[GGA-PBEsol] intermetallic Ta₃Nb₃Ga₂ (space group #25), -3% strain applied along the [100] axis: V/N = 16.6 A^3/atom
[PET-OMat-S (machine-learned potential)] rubidium iron molybdenum oxide (RbFeMo₂O₈) (space group #164), +1.5% strain applied along the [11̄00] axis: V/N = 18.1 A^3/atom
[GGA-PBE] La2CoIn5Ga5 (space group I-4m2): V/N = 23.8 A^3/atom
[GGA-PBE] intermetallic V₄NiSn (space group #124): V/N = 15.0 A^3/atom
[vdW-DF] hafnium zirconium titanium oxide (HfZrTi₂O₈) (space group #21), -1% (100) biaxial strain: V/N = 13.3 A^3/atom
[GGA-PBE] diamond cubic Si (space group #227): V/N = 20.4 A^3/atom [experiment: volume 20.02 Å³/atom (300 K, diffraction)]
[PET-OMAD-S (machine-learned potential)] Cd₈SSe₄Te₃ (space group #156), +1% (0001) biaxial strain: V/N = 30.2 A^3/atom
[rev-vdW-DF2] rock-salt SnTe (space group #225): V/N = 33.8 A^3/atom [experiment: volume 31.45 Å³/atom (diffraction)]
[SevenNet-l3i5+D3(BJ) (machine-learned potential)] hexagonal CdTe, -1% (112̄0) biaxial strain: V/N = 34.6 A^3/atom [experiment: unstrained CdTe (F-43m): volume 34.01 Å³/atom (diffraction)]
[GGA-PBEsol] indium aluminum antimonide (In₄AlSb₅) (space group #44), at 2 gigapascals: V/N = 32.2 A^3/atom
[r²SCAN] Ba2Cu2CS (space group P-6m2): V/N = 20.7 A^3/atom
[MACE-MPA-0 (machine-learned potential)] lead hafnium titanium oxide (Pb₂HfTiO₆) (space group #99): V/N = 14.0 A^3/atom
[GFN1-xTB (tight binding)] CuAu-ordered AsGa₂P: V/N = 23.2 A^3/atom
[PET-OMat-S (machine-learned potential)] A15 V3Ge (space group Pm-3n): V/N = 13.5 A^3/atom [experiment: volume 13.61 Å³/atom (diffraction)]
[PET-MAD-S 1.6 (machine-learned potential)] AlAs₂Ga₂Sb (space group #119), +1% (001) biaxial strain: V/N = 25.0 A^3/atom
[SevenNet-l3i5 (machine-learned potential)] indium gallium aluminum nitride (InGaAl₂N₄) (space group #8), -1.2% strain applied along the [010] axis: V/N = 12.1 A^3/atom
[SevenNet-0 (machine-learned potential)] Bi₂Ga₂InP (space group #119), +2% strain applied along the [100] axis: V/N = 30.3 A^3/atom
[SevenNet-0 (machine-learned potential)] GeHfO₈Zr₂ (space group #8): V/N = 14.3 A^3/atom
[GGA-PBE] indium aluminum gallium arsenide (In₂AlGaAs₄) (space group #156), at 6 gigapascals: V/N = 24.3 A^3/atom
[GGA-PBE] Ge₃Pd₄Si (space group #107), -1.6% strain applied along the [100] axis: V/N = 15.6 A^3/atom
[SevenNet-0+D3(BJ) (machine-learned potential)] GeN₈Si₅ (space group #6), -1.6% (010) biaxial strain: V/N = 10.5 A^3/atom
[GGA-PBE] AgCu2Ti (space group F-43m): V/N = 14.6 A^3/atom
[GGA-PBEsol] intermetallic LiRhPtBi (space group #216), at 6 gigapascals: V/N = 15.6 A^3/atom
[GGA-PBE] thallium telluride (Tl₂Te₅) (space group #87): V/N = 37.7 A^3/atom